Simulation summary

When Cs2SiAs2 (Ibam) is measured, the volume is 35.06 Å³/atom (diffraction). r2SCAN+rVV10 predicts that Cs2SiAs2 in Ibam has an atomic volume of 35.0 Å³/atom.

r2SCAN gives Sc2S in P4/nmm an atomic volume of 20.6 Å³/atom.

r2SCAN predicts that hexagonal La₃MnAlS₇ in P6₃, No. 173 has an atomic volume of 23.0 Å³/atom.

r2SCAN gives monoclinic Na₂TiO₃ in C2/c, No. 15 an atomic volume of 13.2 Å³/atom.

r2SCAN+U gives Ca2AlCrO5 in Ima2 an atomic volume of 11.8 Å³/atom.

r2SCAN+rVV10 gives orthorhombic MnOSe in Pnma, No. 62 an atomic volume of 15.6 Å³/atom.

r2SCAN+rVV10 gives orthorhombic BaAl₂Te₂Se₂ in Cccm, No. 66 an atomic volume of 32.1 Å³/atom.

As measured, Li2CaGeO4 (I-42m) has a volume of 10.89 Å³/atom (diffraction). r2SCAN predicts that Li2CaGeO4 in I-42m has an atomic volume of 10.8 Å³/atom.

r2SCAN gives Li6O(PO4)Cl in F-43m an atomic volume of 10.6 Å³/atom.

r2SCAN gives half-Heusler LiCdAs an atomic volume of 20.6 Å³/atom.

r2SCAN predicts that tetragonal Zn₂GeS₄ in I-42m, No. 121 has an atomic volume of 21.2 Å³/atom.

r2SCAN+U+rVV10 gives NiRh2F12 in P-1 an atomic volume of 12.1 Å³/atom.